Simulation summary

TaWS4 (space group P-6m2, hexagonal), +3% biaxial strain in the (0001) plane, other dimensions held by PBE+D3(BJ) -> DOS near E_F (about ±0.2 eV) 0.406 states/eV per atom, E(ε) − E(0) 26.92 meV/atom, ⟨σ_∥⟩ (tension positive) 7.649 GPa
L12 Fe3Pt (space group Pm-3m), at 6 GPa by RPBE -> DOS near E_F (about ±0.2 eV) 1.057 states/eV per atom, electron spin polarization in an energy window around E_F -68.51 %, maximum spin magnetic moment on a single atom 2.724 μ_B; vs measured: Fe3Pt (Pm-3m) at ambient pressure: ordered moment = 2.7 μB (for Fe)
Sr2N (space group R-3m, rhombohedral), on the lattice of Ca2N by LAK -> DOS near E_F (about ±0.2 eV) 0.322 states/eV per atom, mean Fermi speed 4.578 10⁵ m/s
PdNiGeSi (space group P4mm, tetragonal), -0.8% biaxial strain in the (100) plane by r2SCAN -> DOS near E_F (about ±0.2 eV) 0.273 states/eV per atom
FeMn2Ni (space group P4/mmm, tetragonal) by PBEsol -> DOS near E_F (about ±0.2 eV) 1.317 states/eV per atom, mean Fermi speed 2.730 10⁵ m/s
HfTaNb2N4 (space group C2/m, monoclinic), +1% uniaxial strain along [100] by PBE -> DOS near E_F (about ±0.2 eV) 0.309 states/eV per atom, E(ε) − E(0) 0.929 meV/atom, stress along the uniaxial loading direction (positive for tension) 2.834 GPa
Ta2CSi (space group R-3m) by LDA -> DOS near E_F (about ±0.2 eV) 0.655 states/eV per atom, mean Fermi speed 5.212 10⁵ m/s
Hf2VMoSi4 (space group Pmmm, orthorhombic) by revPBE -> DOS near E_F (about ±0.2 eV) 0.810 states/eV per atom
InGaNSb (space group R3m, rhombohedral) by PBEsol -> DOS near E_F (about ±0.2 eV) 0.213 states/eV per atom
ordered Hf0.25Zr0.75C (space group C2/m, monoclinic), -3% biaxial strain in the (010) plane by PBE -> DOS near E_F (about ±0.2 eV) 0.143 states/eV per atom, E(ε) − E(0) 38.98 meV/atom, ⟨σ_∥⟩ (tension positive) -16.70 GPa
NiPd (space group P-6m2, hexagonal) by PBE -> DOS near E_F (about ±0.2 eV) 2.038 states/eV per atom, electron spin polarization in an energy window around E_F -83.40 %, maximum spin magnetic moment on a single atom 0.866 μ_B
ordered InP0.5Sb0.5 (space group P3m1, trigonal), -1.2% biaxial strain in the (10-10) plane by PBEsol (remark: doubtful) -> DOS near E_F (about ±0.2 eV) 0.048 states/eV per atom